Computed values

As measured, KS2Y (R-3m) has a = 4.022, c = 21.85 Å (α-NaFeO2 type). Within DFT-PBE, KS2Y (R-3m) is found to have a unit-cell parameter a of 4.053 Å, a unit-cell edge length c of 22.08 Å, a mass density of 3.047 g/cc, a mean nearest-neighbor separation of 2.880 Å and a shortest interatomic distance d_min of 2.771 Å.
Within SevenNet-0 (machine-learned potential), Fe2Ru (Fmmm) (remark: without LO-TO splitting) is found to have a highest phonon wavenumber at q = 0 (without LO–TO splitting) of 347 cm-1.
GeNiSiTi (Pmn2_1) was studied in DFT-PBEsol, where its E_form equals -0.5 eV/atom.
HfNbO8TiV (Cm) was studied in DFT-PBE, where its net spin moment equals 0.2 Bohr magnetons per atom.
Within DFT-PBEsol, Ga4InP5(010) surface (Cm) (7.8 Å film) is found to have an E_surf of 0.8 J/m².
Within DFT-PBEsol, tellurium(IV) oxide(001) surface (P4_32_12) (9.3 Å film) is found to have an ionization potential (IP) of 5.3 eV.
Within DFT-PBEsol, C6Ta3V2W (P-6) is found to have a mass density of 11.50 g/cc, a mean nearest-neighbor separation of 2.078 Å, a unit-cell parameter a of 5.107 Å, a unit-cell edge length c of 5.760 Å, an average distance between V and its 6 nearest neighbours of 2.058 Å and an average distance between W and its 6 nearest neighbours of 2.146 Å.
Al3NiPt(11-20) surface (P3m1) (4.1 Å film) was studied in DFT-PBE, where its E_surf equals 1.5 J/m².
AlGaPSb(11-20) surface (R3m) (8.3 Å film) was studied in DFT-PBEsol, where its mean nearest-neighbor separation equals 2.426 Å, its vertical distance between the film's topmost and bottommost nuclei equals 7.267 Å and its shortest interatomic distance d_min equals 2.340 Å.
Within HSE06@PBE, the (11-20) surface of LiNbO2 (P63/mmc) (7.2 Å film) is found to have an electron affinity of 2.2 eV.
hafnium zirconate(001) surface (P2_1) (10.6 Å film) was studied in DFT-PBE, where its electron affinity equals 1.6 eV.
An ultrathin sheet of 1T-platinum(IV) selenide (P-3m1) (5 layers) was studied in PBE+D3(BJ), where its density of electronic states g(E) within roughly 0.2 eV on either side of the Fermi level equals 0.209 states/eV per atom.
Within DFT-PBE, Ni(Cr) in CrGe3La (P6_3/mmc) (16.7% Ni) is found to have a unit-cell parameter a of 6.211 Å, a unit-cell edge length c of 5.777 Å, an avg. dopant–NN distance (6 neighbors) of 2.493 Å and a relative variation of the volume per atom of 0.266 %.
Within DFT-PBE, P(Ge) (next to 3 Ge and 1 Si) in GeSi (Imm2) (under -1% of biaxial strain in the (001) plane ({10-10} on the underlying hexagonal axes), 1 in 16) is found to have a substitutional energy of 0.1 eV.
Within DFT-PBE, NNi3Ru(010) surface (C2/m) (8.9 Å film) is found to have an E_surf of 2.2 J/m².
olivine lithium iron(II) arsenate (Pnma) was studied in DFT-PBE (remark: not the ground state), where its maximum spin magnetic moment on a single atom equals 3.340 μB.
Within DFT-r2SCAN, an ultrathin sheet of molybdenum(IV) telluride is found to have a calculated largest gap near EF of 1.138 eV and a calculated HOMO-LUMO gap of 1.138 eV.
Within r²SCAN+SOC, the (100) surface of HfPtGe2 (Pmn21) (5.7 Å film) (remark: doubtful: it includes the strain energy of another functional's geometry) is found to have an E_surf of 1.5 J/m².
The (11-20) surface of NiAl3 (R-3m) (4.2 Å film) was studied in DFT-PBEsol, where its workfunction equals 4.4 eV.
Within DFT-PBEsol, Ag3Zn (Pm-3m) is found to have a unit-cell parameter a of 3.999 Å, a mass density of 10.10 g/cc, a mean nearest-neighbor separation of 2.828 Å and a shortest interatomic distance d_min of 2.828 Å.
When InSe (layered, R3m) is measured, the electron affinity is 4.45 eV (few layers). Within r²SCAN+D3(BJ), an ultrathin sheet of beta-indium(II) selenide (P6_3/mmc) (1 layer) is found to have an electron affinity of 4.2 eV.
Al4As3P (Amm2) was studied in DFT-PBEsol, where its conduction-band effective mass equals 0.30 mₑ.
Within DFT-PBE, neutral V(Mg) (site 1 of 2) in GeMg2N4Si (P2_1) (32-atom cell) is found to have a net spin magnetization integrated over the cell of 2 μB and a maximum spin magnetic moment on a single atom of 0.311 μB.
Within revPBE, alpha-zirconium(0001) surface (7.8 Å film) is found to have a density of electronic states g(E) within roughly 0.2 eV on either side of the Fermi level of 1.816 states/eV per atom.
Within PBE+D3(BJ), a neutral W-on-Nb antisite in NbWS3Te (P3m1) (24-atom cell) is found to have a mean radial displacement of the defect's first coordination shell (positive outward) of -0.054 Å and a largest host-atom relaxation distance of 0.093 Å.
Within PET-OMat-S (machine-learned potential), GeMoSi3W (Amm2) is found to have a bulk modulus K of 196 GPa.
Within DFT (LDA), a (11-20) film of Ni (about 8 Å thick, with Pd for the outermost Ni) is found to have a net spin moment of 0.6 Bohr magnetons per atom.
Within DFT-PBE, the (100) surface of Bi2O2Te (I4/mmm) (7.9 Å film) is found to have an ionization potential (IP) of 4.1 eV.
In the lab, AlN (P63mc) shows an ionisation energy of 9.5 eV (air-exposed epitaxial film, unchanged after sputter and anneal, synchrotron ARUPS). Within HSE06@PBE, wurtzite aluminium nitride(10-10) surface (P6_3mc) (8.1 Å film) is found to have an ionization potential (IP) of 6.5 eV.
GeSiTi(110) surface (F222) (6.3 Å film) was studied in DFT (LDA) (remark: doubtful: it includes the strain energy of another functional's geometry), where its E_surf equals 1.9 J/m².
Within DFT (LDA), GeSiTi2(100) surface (Pmn2_1) (3.7 Å film) is found to have a workfunction of 4.5 eV.
Within DFT-PBEsol, a neutral In-on-Al antisite in InAlO3 (P63/mmc) (30-atom cell) is found to have a mean radial displacement of the defect's first coordination shell (positive outward) of 0.191 Å and a largest host-atom relaxation distance of 0.211 Å.